Computed values

1. Rh-Ag-Sn compound RhAg<sub>3</sub>Sn<sub>4</sub> in P2/m: PET-OMAD-S (machine-learned potential) heat of formation -0.11 eV/atom
2. MgNi<sub>3</sub>O<sub>4</sub> (magnesium nickel oxide) in R-3m, -1.2% biaxial strain parallel to (11-20): PET-OMat-S (machine-learned potential) volume 9.3 Å3/atom
3. Sc<sub>2</sub>TaNbO<sub>8</sub> (scandium tantalum niobium oxide) in C2: MACE-MPA-0 (machine-learned potential) volume 11.4 Å3/atom
4. SnZnTe<sub>2</sub> (tin zinc telluride) in I4/mcm: DFT-PBE heat of formation 0.07 eV/atom
5. CsRbSn<sub>2</sub>Cl<sub>6</sub> (cesium rubidium tin chloride) in P4/mmm: DFT-PBEsol heat of formation -1.46 eV/atom
6. TaNb7C8 in P2/m, -1% biaxial strain in the (001) plane: DFT-PBEsol volume 10.9 Å3/atom
7. AgGaOSe in Pmm2: PBE+D3(BJ) volume 19.4 Å3/atom
8. Al<sub>3</sub>PAs<sub>2</sub> in I-4m2, under uniaxial strain of +2.25% in the [100] direction, other dimensions fixed: DFT (LDA) theoretical minimum vertical band gap 1.585 eV
9. NdNi2Bi2 in P4/nmm: DFT-PBE unit-cell parameter a 4.647 Å, c-axis length 10.20 Å
10. antiperovskite Sr<sub>3</sub>NBi: CHGNet 0.3.0 (machine-learned potential) longitudinal wave velocity of the polycrystalline aggregate 2.757 km s⁻¹, polycrystalline transverse sound velocity 1.160 km s⁻¹, Debye temperature (elastic) 127.1 K
11. Lu-Pt-Cd compound LuPtCd<sub>2</sub> in P4/mmm: DFT-PBE density of electronic states g(E) within roughly 0.2 eV on either side of the Fermi level 0.479 states/eV per atom, mean magnitude of the group velocity on the Fermi surface 6.505 10⁵ m/s
12. WMoNi3Al7 in P312: DFT-PBE volume 14.1 Å3/atom
13. spinel MnIn<sub>2</sub>O<sub>4</sub>, -1.5% biaxial strain parallel to (001): PBE+U largest local magnetic moment (spin contribution) 4.683 μ_B
14. Bi2RuFeO6 in R3, -1.5% biaxial strain in the (0001) plane: SevenNet-l3i5 (machine-learned potential) volume 12.7 Å3/atom
15. HfTaNb<sub>4</sub>N<sub>6</sub> (hafnium tantalum niobium nitride) in P3m1: PET-OMat-S (machine-learned potential) shear modulus (VRH average) 93.36 GPa, Hill-averaged Young's modulus 250.5 GPa, single-crystal elastic constant C11 369.8 GPa, single-crystal elastic constant C12 193.3 GPa, single-crystal elastic constant C13 224.6 GPa, single-crystal elastic constant C33 350.0 GPa
16. cubic perovskite BaZrO<sub>3</sub>, under uniaxial strain of -1.2% in the [111] direction: rigid-ion Morse (force field) lowest zone-centre optic mode frequency (negative when imaginary) 133.2 cm⁻¹
17. TaNbO<sub>5</sub> (tantalum niobium oxide) in P2<sub>1</sub>/m, shear strain of +2.25% between the [010] and [100] directions: DFT-PBEsol directional harmonic mean hole mass ⟨1/m<sub>h</sub>*⟩⁻¹ 2.292 mₑ
18. NbTi<sub>2</sub>O<sub>6</sub> (niobium titanium oxide) in C222: MACE-MPA-0 (machine-learned potential) volume 21.7 Å3/atom
19. Au<sub>4</sub>C<sub>2</sub>Ge in R3m: rev-vdW-DF2 heat of formation 1.16 eV/atom
20. W<sub>2</sub>Se<sub>3</sub>Te in P3m1, under uniaxial strain of -1.2% in the [1-100] direction: rev-vdW-DF2 mean transverse normal strain 0.229 %
21. SnSi<sub>2</sub>O<sub>6</sub> in C222, +1.6% biaxial strain parallel to (001): DFT-PBEsol maximum first-shell bond length around tin 1.931 Å, ε<sub>⊥</sub> (normal to the (001) plane) -2.186 %
22. GeSiC<sub>2</sub> in R3m: DFT-PBEsol heat of formation 0.06 eV/atom
23. SnSi<sub>7</sub> (tin silicide) in P-43m: DFT-PBE (remark: doubtful: the gap is so narrow that the bands may be inverted) directional harmonic mean hole mass ⟨1/m<sub>h</sub>*⟩⁻¹ 0.208 mₑ
24. TaSiC2 in P63mc: optB88-vdW density of electronic states g(E) within roughly 0.2 eV on either side of the Fermi level 0.349 states/eV per atom
25. rhombohedral Sb: MACE-MPA-0 (machine-learned potential) (remark: without LO-TO splitting) ω<sub>max</sub>(Γ) 163 cm⁻¹ [measured: highest zone-centre phonon = 150 cm⁻¹ (at room temperature, by Raman spectroscopy, on crystalline antimony of 99.999% purity)]
26. TaWC<sub>2</sub> (tantalum tungsten carbide) in P4/mmm, with the lattice vectors of TaNbC<sub>2</sub>: DFT-PBE Debye temperature (elastic) 529.1 K
27. MoReS<sub>2</sub>Se<sub>2</sub> in P-6m2, +1.6% (0001) biaxial strain, out-of-plane dimension fixed: PBE+D3(BJ) density of electronic states g(E) within roughly 0.2 eV on either side of the Fermi level 0.467 states/eV per atom, strain-induced change in total energy 5.390 meV per atom, average in-plane stress (σ<sub>xx</sub> + σ<sub>yy</sub>)/2 (tensile > 0) 2.880 GPa
28. M'-DyTaO<sub>4</sub>, under uniaxial strain of -3% in the [010] direction: r2SCANh (remark: not the ground state) net spin moment 0.83 μB/atom
29. Zn<sub>2</sub>SeTe in R3m, under uniaxial strain of +3% in the [0001] direction: DFT-r2SCAN theoretical bandgap energy 0.91 eV [measured: unstrained ZnSe0.5Te0.5 (alloy, F-43m): band gap = 2.12 eV]
30. Ag-In compound AgIn<sub>3</sub> in Immm: DFT (LDA) (remark: doubtful: it includes the strain energy of another functional's geometry) heat of formation 0.04 eV/atom
31. Sc<sub>6</sub>Al<sub>2</sub>CN in Fm-3m: PET-OMat-S (machine-learned potential) incompressibility 101 GPa
32. K<sub>3</sub>Mn<sub>2</sub>NiF<sub>9</sub> (potassium manganese nickel fluoride) in P6<sub>3</sub>/mmc: DFT-r2SCAN net spin moment 0.00 μB/atom